First-principles data

crystal; space group; case; theory; remark; result; measured
ordered ZnTe0.25S0.25Se0.5; P3m1, #156; under biaxial strain of +2% in the (0001) plane; Stillinger-Weber (force field); -; atomic volume 24.2 Å³ per atom; -
ordered PbHf0.5Ti0.5O3; P4/mmm, #123; -; r2SCAN; doubtful: it includes the strain energy of another functional's geometry; formation energy -2.68 eV/atom; -
rubidium hexafluoroplatinate(IV); P-3m1, #164; +2.25% shear, axes [11-20] and [1-100]; PBE; -; calculated Eg 2.60 eV; -
Pb3SSeTe; I4mm, #107; -; LDA (VWN); -; calculated Eg 0.28 eV; -
SbPbS2; P6_3/mmc, #194; -; LDA; -; near-Fermi-level density of states (DOS, window half-width ≈ 0.2 eV) 0.350 states/eV per atom; -
InGa2As3; P3m1, #156; under biaxial strain of +0.8% in the (10-10) plane; GFN1-xTB (tight binding); without LO-TO splitting; maximum zone-center phonon frequency (no LO-TO splitting) 241 cm⁻¹; -
rhombohedral perovskite potassium niobate; -; 4 GPa; PBEsol; doubtful; linear birefringence (e-ray index minus o-ray index) -0.065; KNbO3 (orthorhombic, Amm2) at ambient pressure: size of the birefringence 0.1323 (single crystal, at 1064 nm)
MoO2; -; sheet; HSE06@PBE; -; calculated Eg 1.67 eV; -
Ge5SiP6; -; isolated sheet, under an in-plane biaxial strain of +2.4%; PBE; -; calculated smallest valence-to-conduction band gap at the same k-point 1.672 eV; -
β-NiZn; Pm-3m; -; LAK; -; "near-Fermi-level density of states (DOS, window half-width ≈ 0.2 eV) 0.598 states/eV per atom; ⟨vF⟩ 4.484 10⁵ m/s"; -
LaNdBi2; R-3m; -; PET-OMat-S (machine-learned potential); -; formation energy -0.99 eV/atom; -
Fe2PdNi; P4/mmm; -; PBEsol; doubtful; "near-Fermi-level density of states (DOS, window half-width ≈ 0.4 eV) 1.173 states/eV per atom; spin polarization around the Fermi energy -73.01 %"; -
LaZn2Si2; Imm2, #44; -; PET-MAD-S 1.6 (machine-learned potential); -; lowest optical phonon frequency at Γ (imaginary shown as negative) 60.62 cm⁻¹; -
GaGe2SbS5; -; isolated sheet, lattice parameters set to ScGe2SbS5 values; PBEsol; -; average electron effective mass 0.17 m₀; -
ZrCrN2; R-3m, #166; -; WC; -; "near-Fermi-level density of states (DOS, window half-width ≈ 0.2 eV) 0.210 states/eV per atom; ⟨vF⟩ 6.246 10⁵ m/s; spin polarization around the Fermi energy -88.52 %; maximum local spin moment 2.011 Bohr magnetons"; -
rutile hafnium oxide; -; -; PBE; -; "ρ 9.040 g/cc; ⟨dNN⟩ 2.106 Å; cell length a 4.885 Å; cell parameter along the c axis 3.241 Å"; HfO2 (tetragonal, P42/nmc): density 10.1 g/cm³
ordered Cd2PbSe0.5S2.5; P3m1, #156; -; PBEsol; -; atomic volume 28.1 Å³ per atom; -
WMo3S8; -; sheet; PBE; -; ionization potential (IP) 5.85 eV; -
TiW; Cmmm, #65; uniaxial strain ∥ [010]: +1.5%; PBEsol; -; "cell length a 3.125 Å; cell length b 4.572 Å; cell parameter along the c axis 4.396 Å; ρ 12.25 g/cc; ⟨dNN⟩ 2.697 Å; shortest Ti–neighbor distance in the first coordination shell 2.697 Å"; -
AgCrF4; P2/c, #13; -; r2SCAN; -; maximum local spin moment 2.880 Bohr magnetons; -
Ta3W2C5; R-3m, #166; -; r2SCAN; -; atomic volume 10.9 Å³ per atom; -
CdGeCrO4; Pnma, #62; -; PBE+U; -; maximum local spin moment 3.740 Bohr magnetons; -
ordered Na0.5Li0.5TaO3; R3, #146; uniaxial strain ∥ [0001]: -0.75%; LDA; -; calculated smallest valence-to-conduction band gap at the same k-point 3.161 eV; -
Sr2SnS4; Ama2, #40; under biaxial strain of +1.2% in the (010) plane; MACE-MPA-0 (machine-learned potential); -; atomic volume 28.0 Å³ per atom; unstrained Sr2SnS4 (Ama2): volume 26.61 Å³/atom (diffraction)